At the DFT-HSE06 level, rutile HfO2 shows a theoretical least direct gap of 5.65 eV, a density of 9.26 g/cm³ and an energy above competing phases of 33 meV/atom. In the lab, HfO2 (monoclinic, P21/c) shows a smallest direct gap of 5.61 eV (powder, 300 K, diffuse reflectance). In the lab, HfO2 (phase not stated) shows a density of 10.1 g/cm³. At the DFT-r2SCAN level, ScZrPd6 in Fm-3m shows a density of 10.17 g/cm³, an energy above competing phases of -6 meV/atom, a cohesive energy of 5.17 eV/atom and a states at Fermi level of 0.17 per eV per atom. At the DFT-r2SCAN level, orthorhombic Cu1 Na1 O2 in Pnnm, No. 58 shows a bulk modulus of 74 GPa. According to strained cells' stresses (r2SCAN), tetragonal Au1 In1 Te4 Zn2 in I-4, No. 82 has a longitudinal modulus, as AMSET was given it of 76 GPa.